Simulation summary

| crystal | symmetry | case | theory | remark | electron affinity [eV] | experiment |
|---|---|---|---|---|---|---|
| tetragonal AgBiF4 (101) | P4/mmm | 13.0 Å thick film | LAK | - | 4.06 | - |
| Pb4SnSSe4 | I4/m | (100) surface, 4.8 Å film | N12-SX | - | 3.68 | - |
| AgCl | P42/mnm | (100) surface, 14.1 Å film | LDA | - | 5.36 | AgCl (Fm-3m): electron affinity = 3 eV |
| Sc2S3 | Fddd | (010) surface, 5.1 Å film | r2SCAN | - | 3.93 | - |
| Ga2AlBAs4 | Cm | (010) surface, 3.8 Å film | r²SCAN+rVV10 | - | 3.79 | - |
| orthorhombic GeSe (010) | Imm2 | 15.8 Å thick film | HSE06 | - | 4.24 | GeSe (Pnma): electron affinity = 4.27 eV (ionisation energy less the band gap) |
| monoclinic VPt2S3Se3 | Cm | nanosheet, 1-layer | rev-vdW-DF2 | doubtful | 4.92 | - |
| trigonal MgCd2Se2Te (11-20) | P3m1 | 4.4 Å thick film | HSEsol | - | 3.29 | - |
| tetragonal MgZnO2 (100) | P4/nmm | 4.5 Å thick film | PBEsol | - | 4.34 | - |
| rhombohedral GeP | R-3m | nanosheet, 1-layer | rVV10 | - | 4.73 | - |
| trigonal CaZnO2 (10-10) | P3121 | 6.3 Å thick film | PBEsol | - | 2.46 | - |
| trigonal Ba2NH (11-20) | P-3m1 | 7.7 Å thick film | HSE06 | - | 0.88 | - |
| monoclinic SnGeSe2 | P21/m | nanosheet, 1-layer | TM | - | 3.39 | - |
| orthorhombic GaAl2As2Sb (010) | Imm2 | 6.2 Å thick film | HSE12s | - | 4.66 | - |
| hexagonal LaSeF (11-20) | P63/mmc | 8.4 Å thick film | PBEsol | - | 3.00 | - |
| scheelite-type RbO4I (001) | - | 12.9 Å thick film | PBEsol | - | 5.17 | - |
| hexagonal MoTe2 | P-6m2 | nanosheet, 1-layer | LDA | - | 4.02 | MoTe2 (P63/mmc): electron affinity = 4.14 eV (film, 5.6 nm, UPS valence edge combined with the Tauc gap) |
| GaAl4N5 | Immm | (001) surface, 14.4 Å film | HSE06 | - | 2.91 | - |
| trigonal RaGaAs (11-20) | P3m1 | 10.9 Å thick film | r2SCAN | - | 2.90 | - |
| monoclinic Ca2Nb2O7 (110) | C2/m | 5.5 Å thick film | HSE06 | - | 2.34 | - |
| wolframite-type GaTaO4 (001) | - | 12.4 Å thick film | r2SCAN | - | 3.68 | - |
| tetragonal TaN (110) | I41md | 5.1 Å thick film | PBEsol | - | 3.01 | - |
| rhombohedral Pb2CdSnSe4 (11-20) | R3m | 6.3 Å thick film | HSE12 | - | 4.18 | - |
| monoclinic TiMo2S6 | Cm | nanosheet, 1-layer | r²SCAN+D3(BJ) | - | 6.07 | - |
| monoclinic In5As2Sb3 (010) | Cm | 9.0 Å thick film | r2SCAN | - | 3.82 | - |
| Au2BrI | - | sheet | LDA | doubtful | 3.21 | - |
| CaZrO3 | R-3 | (10-11) surface, 9.2 Å film | PBEsol | - | 1.45 | - |
| orthorhombic CaPbO3 (100) | - | 8.9 Å thick film | HSE06 | - | 5.15 | - |
| BiSbSTe2 | - | nanosheet | LDA | - | 4.76 | - |
| monoclinic As2O3 | C2 | nanosheet, 1-layer | HSE06+D3 | - | 1.36 | - |
| trigonal CsFeGaF6 (11-20) | P312 | 10.8 Å thick film | r2SCAN | - | 3.15 | - |
| antifluorite Li2O (110) | - | 14.6 Å thick film | PBEsol | - | 1.37 | - |